* tetragonal zirconium oxide: SevenNet-l3i5 (machine-learned potential) (remark: without LO-TO splitting) top zone-centre optical mode 637 cm-1; vs lab value: highest zone-centre phonon = 648 cm⁻¹ (tetragonal, powder, Raman spectroscopy)
* AlSb (space group F-43m), -3% uniaxial strain along [111]: DFT-PBE ΔE vs. the undeformed cell 7.637 meV atom⁻¹, σ (uniaxial, tension positive) -2.662 GPa
* FeCuPdNi (space group #25): MACE-MPA-0 (machine-learned potential) Hill-averaged shear modulus G$_{H}$ 70.57 GPa, Young's modulus (Voigt–Reuss–Hill average) 185.8 GPa, polycrystalline Poisson's ratio ν (Hill average) 0.317, polycrystalline longitudinal elastic wave velocity v$_{l}$ 5.336 km s⁻¹, transverse sound velocity v$_{t}$ of the polycrystalline aggregate 2.764 km s⁻¹, θ$_{D}$ from the mean sound velocity 393.9 K
* Ti$_{2}$AgIn (space group #99), +2% strain along [100], no Poisson relaxation: r2SCAN+rVV10 density of states within about 0.2 eV of the Fermi energy 0.921 states/eV per atom, average v$_{F}$ 2.776 10⁵ m/s